crystal; symmetry; method; shear modulus [GPa]; Young's modulus [GPa]; Poisson ratio; density [g/cm³]; hydrostatic bulk modulus [GPa]; universal anisotropy index; expt.
Pt₂Ta₃Ti₃; Pmm2; r2SCAN meta-GGA; 110; 280; 0.27; 13.5; 207; 0.30; -
Ga₈FeY₂; P4/mmm; r2SCAN meta-GGA; 51.2; 126; 0.23; 6.63; 78.1; 0.06; -
CoLaSi₃; I4mm; r2SCAN meta-GGA; 75.4; 187; 0.24; 5.60; 120; 0.01; -
Pt₂IrMg₃La₃; P6̄2m; r2SCAN meta-GGA; 25.5; 68.9; 0.35; 8.50; 76.4; 0.40; -
Al₄MgCa; F4̄3m; r2SCAN meta-GGA; 25.8; 68.0; 0.32; 2.39; 63.3; 0.06; -
CuCaO₂; P4/mmm; r2SCAN meta-GGA; 75.2; 191; 0.27; 4.84; 128; 1.9; bulk modulus 96 GPa
Hf₆C; P3̄1m; r2SCAN meta-GGA; 75.8; 189; 0.25; 12.7; 124; 0.02; -
CuPd₄Nb; C2/m; r2SCAN meta-GGA; 63.5; 171; 0.35; 10.9; 188; 1.5; -